Calculated properties

1. ordered Sn0.5Ge0.5S1.5Se0.5 (No. 156): r2SCAN0 calculated largest energy gap near the Fermi level 1.139 eV, calculated energy separation between the highest filled and lowest empty states 1.139 eV
2. ordered In0.25Ga0.75Se (No. 156), substitutional zinc on the gallium site (site 3 of 3), on 1 of 12 sublattice sites: PBE+D3 calculated largest energy gap near the Fermi level 0.312 eV, calculated energy separation between the highest filled and lowest empty states 0.000 eV
3. rutile-type silicon(IV) oxide: HSE06@PBE calculated largest energy gap near the Fermi level 7.853 eV, calculated energy separation between the highest filled and lowest empty states 7.853 eV [measured: optical gap 8.75 eV (single crystal, 290 K, optical absorption threshold)]
4. ordered Al0.5Ga0.5N (No. 166), substitutional germanium on the gallium site, 12.5% Ge-doped: DFT-PBE calculated largest energy gap near the Fermi level 1.014 eV, calculated energy separation between the highest filled and lowest empty states 0.000 eV
5. indium aluminum antimonide (In2AlSb3) (No. 119), neutral aluminum vacancy defect, supercell size: 30 atoms: DFT (r2SCAN) calculated largest energy gap near the Fermi level 0.599 eV, calculated energy separation between the highest filled and lowest empty states 0.000 eV
6. Ga2SeS (P-6m2), neutral S-on-Se antisite, 72-atom cell: PBE0 calculated largest energy gap near the Fermi level 2.637 eV, calculated energy separation between the highest filled and lowest empty states 2.637 eV
7. sodium iodide (No. 139), substitutional mercury on the sodium site, (001)-oriented, in-plane biaxial strain of -1.2%, 1 of 16 sites doped: DFT-PBEsol calculated largest energy gap near the Fermi level 1.900 eV, calculated energy separation between the highest filled and lowest empty states 0.000 eV [measured: undoped NaI (Fm-3m): band gap 5.8 eV]
8. ordered Mg0.5Zn0.5O (No. 156), neutral interstitial copper atom, supercell size: 36 atoms: DFT-PBE calculated largest energy gap near the Fermi level 1.269 eV, calculated energy separation between the highest filled and lowest empty states 0.000 eV [measured: Mg0.5Zn0.5O (alloy): band gap 4.5 eV (film, metastable solid solution)]